DFT results

Calculations on N2SrZr (R-3m) (non-spin-polarized) with r2SCAN meta-GGA yield a shear elastic modulus of 117 GPa and a Young's modulus E of 282 GPa.
With r2SCAN+U, we obtain for FeLa2O5 (Cmc21) (remark: the magnetic order is undecided) a maximum local magnetic moment of 3.42 μB, a spontaneous magnetization of 0.46 T, an absolute value of the spin polarization at EF of 100 % and an energy of the lowest non-ferromagnetic order relative to the ferromagnetic state of 1 meV per magnetic atom.
Calculations on Ba2FeMoO6 (barium iron molybdenum oxide) (I4/mmm) with r2SCAN+U yield a volume of 14 Å^3/atom. As measured, Ba2FeMoO6 (Fm-3m) has a volume of 13.13 Å³/atom (diffraction).
With a study of an altermagnet's splitting in HSE06 (with r2SCAN's k-mesh correction), we obtain for LiCuFe2Se4 (Fmm2) a HSE06 mean altermagnetic band splitting of 0.077 eV.
Calculations on AsFSr2 (R-3m) with r2SCAN meta-GGA yield a calculated VBM–CBM gap of 1.6 eV.
With r2SCAN+rVV10, we obtain for Cu8K3S8 (C2/m) a calculated density of 3.96 g/cm3, an E_compound − E_competing phases of 34 meV atom⁻¹, a cohesive energy of the solid of 3.76 eV atom⁻¹ and a density of states at the Fermi energy of 0.63 per eV per atom.
With r2SCAN+rVV10, we obtain for Na3VO4·3H2O (R3) a volume of 9 Å^3/atom.
Calculations on Na2NiSe2 (Cmc21) with HSE06 hybrid DFT yield a calculated minimum direct band gap of 2.46 eV.
With DFT (PBEsol), we obtain for FeHfF6 (Fm-3m) (remark: the magnetic order is undecided) a maximum local magnetic moment of 3.41 μB, a spontaneous magnetization of 0.35 T, an absolute value of the spin polarization at EF of 100 % and an energy of the lowest non-ferromagnetic order relative to the ferromagnetic state of -7 meV per magnetic atom.
Calculations on NaVO3 (sodium vanadium trioxide) (R3c) with the RPA on the volume (on PBEsol's orbitals) yield a RPA atomic volume of 10.95 Å^3/atom. In experiments on NaVO3 (Cc), the volume is 13.74 Å³/atom (diffraction).
Calculations on CsF6HgIn (Pmmm) with r2SCAN+rVV10 yield a calculated density of 4.99 g/cm3, an E_compound − E_competing phases of 82 meV atom⁻¹ and a cohesive energy of the solid of 3.52 eV atom⁻¹.
With r2SCAN meta-GGA, we obtain for CaYAlO4 (calcium yttrium aluminate) (P4/nmm) an E_f of -3.5 eV atom⁻¹.